| formula | space group | system | theory | remark | formation enthalpy [eV atom⁻¹] | measured |
|---|---|---|---|---|---|---|
| GaSe | P63/mmc | started as wurtzite | DFT (LDA) | - | -0.33 | GaSe (phase not stated): formation enthalpy -38 kcal/mol, or -0.824 eV/atom (298 K) |
| orthorhombic Si3GeSn2 | Imm2 | - | MS2 | - | 0.17 | - |
| MnFe2Ni9 | Cmmm | - | vdW-DF-cx | doubtful: it includes the strain energy of another functional's geometry | -0.08 | - |
| monoclinic Mn2CoPO7 | Cm | - | PBE+U | - | -2.03 | - |
| orthorhombic HfTa3Si8 | Amm2 | - | PET-OMAD-S (machine-learned potential) | - | -0.46 | - |
| 2H-SiC | - | starting prototype: wurtzite | PET-MAD-S 1.6 (machine-learned potential) | - | -0.33 | SiC (3C, F-43m): formation enthalpy -62.7 kJ/mol (298 K) |
| tetragonal HfSn3S8 | I-42m | - | AM05 | doubtful: it includes the strain energy of another functional's geometry | -0.51 | - |
| trigonal ZrTe2 | P-3m1 | - | r2SCAN+rVV10 | doubtful: it includes the strain energy of another functional's geometry | -1.03 | formation enthalpy -294.1 kJ/mol (powder, 298.15 K, fluorine combustion calorimetry) |
| monoclinic BiVTe4 | C2/m | - | DFT (r2SCAN) | doubtful: it includes the strain energy of another functional's geometry | -0.16 | - |
| MnCoAlSi | F-43m | - | DFT (PBE) | - | -0.43 | - |
| monoclinic Sc2Al3BN6 | Cm | - | WC | doubtful: it includes the strain energy of another functional's geometry | -1.53 | - |
| tetragonal Na2TaNbO6 | P4/mmm | - | DFT (r2SCAN) | doubtful: it includes the strain energy of another functional's geometry | -2.83 | - |